YScN2 (P4/mmm), +0.8% uniaxial strain along [110] by PET-MAD-S 1.6 (machine-learned potential) → total energy per atom referenced to zero strain 0.796 meV/atom, applied uniaxial stress (σ > 0 for tension) 2.398 GPa
ZrSe2, nanosheet by PBEsol → enthalpy of formation -1.33 eV atom⁻¹
Sc2Ge2Te5 (P-3m1, No. 164), (10-10) biaxial strain, ε = +0.8% by rev-vdW-DF2 → calculated electronic band gap 0.66 eV
HfNbSi2 (Pmmn, No. 59) by PBE → V/N 16.9 Å3/atom
CuGaTe2 (R3m, No. 160) by PET-MAD-S 1.6 (machine-learned potential) (remark: doubtful: it includes the strain energy of another functional's geometry) → enthalpy of formation 0.01 eV atom⁻¹ [experiment: CuGaTe2 (I-42d): formation enthalpy = -168.2 kJ/mol]
Na2NiO2 (Immm), +1% uniaxial strain along [100] by r2SCAN → lowest q = 0 optical phonon frequency ν_opt (minus sign if imaginary) 148.0 cm⁻¹
In4Te2SeS (Pm, No. 6) by HSE06@PBE → calculated direct band gap 0.846 eV
ZrSSe, sheet by GFN1-xTB (tight binding) → calculated direct band gap 0.774 eV
Ru2PtNiGe4 (Pm, No. 6) by AM05 → N(E) within ~0.4 eV of EF 0.438 states/eV per atom
CaMn2F8 (I422, No. 97) by PBE+U → V/N 14.3 Å3/atom
Cu3Au-type TiZn3, +1% axial strain in the [110] direction by WC → calculated electronic band gap 0.00 eV
21R-SiC, +0.5% axial strain in the [0001] direction by PBEsol → total energy per atom referenced to zero strain 0.418 meV/atom, applied uniaxial stress (σ > 0 for tension) 2.652 GPa
CrNbO4 (Cmmm, No. 65), constrained to the VNbO4 lattice by PBE → N(E) within ~0.2 eV of EF 0.191 states/eV per atom, degree of spin polarisation around EF 86.40 %, maximum site-projected spin moment 2.316 μB
Pd3Nb2Se8 (Pbam, No. 55), at 6 GPa by TPSS → calculated electronic band gap 0.25 eV
Li5NCl2 (R-3m, No. 166), at 12 GPa by HSEsol → calculated direct band gap 3.759 eV
Ga3PSb2 (Imm2, No. 44), (010) biaxial strain, ε = -2.4% by r2SCAN → lowest q = 0 optical phonon frequency ν_opt (minus sign if imaginary) 64.88 cm⁻¹
NaAgCl2 (P-3m1), -0.75% biaxial strain in the (0001) plane by GLLB-SC → electron effective mass m* 0.47 m0
B2 AlNi (Pm-3m) by r2SCAN+SOC → N(E) within ~0.2 eV of EF 0.406 states/eV per atom
SnBiSbTe4 (I-4m2) by PBE → enthalpy of formation -0.10 eV atom⁻¹
In2TeSe, sheet, -1% biaxial strain in its plane by PET-OMat-S (machine-learned potential) (remark: without LO-TO splitting) → highest optical phonon frequency at Γ 205 cm⁻¹
CoNi2Al2 (I4/mmm, No. 139) by PBE → V/N 11.6 Å3/atom
olivine-type LiCoPO4 by r2SCAN → net magnetic moment μ 0.00 Bohr magnetons per atom [experiment: saturation moment per atom = 0.5143 μB (olivine, orthorhombic, along b, pulsed-field magnetization)]
YAlN2 (P4/mmm) by PBE → V/N 12.2 Å3/atom
B2NP (P3m1, No. 156) by PBE → electron effective mass m* 0.41 m0